Computed values

| formula | space group | system | theory | remark | result | lab value |
|---|---|---|---|---|---|---|
| ordered Ga0.4Al0.6As0.4Sb0.6(010) slab | Cm | 8.5 Å film | PW91 | - | electron affinity 3.85 eV | - |
| Sn3SiGe4 | Cm | In substituting for Sn (site 1 of 3), 1 in 12 | vdW-DF-cx | - | computed gap between filled and empty levels 0.000 eV | - |
| CsCl-type KI(110) slab | - | 6.1 Å film | r2SCAN+D4 | - | ionization energy 5.37 eV | KI (Fm-3m): ionisation energy 7.3 eV (photoemission threshold) |
| Mo1 Pt2 Si3 | Pmc2_1 | - | PBEsol | - | lattice constant a 3.481 Å; lattice constant b 9.153 Å; lattice constant c 5.477 Å | a = 3.484, b = 9.151, c = 5.482 Å (293 K, diffraction, on the paper's own axes) |
| lautite (CuAsS) | - | - | WC | doubtful: it includes the strain energy of another functional's geometry | formation energy -0.19 eV/atom | formation enthalpy -64.3 kJ/mol (at 298 K, by electromotive force measurements) |
| C1 Ge1 Si6 | Cm | - | PBE | - | density of states within about 0.2 eV of the Fermi level 0.032 states/eV per atom | - |
| C1 N2 Nb2 V1 | I4/mmm | - | PBE | - | density of states within about 0.2 eV of the Fermi level 0.569 states/eV per atom | - |
| In5GaP6 | P31m | - | PBE | - | volume 25.4 Å³/atom | - |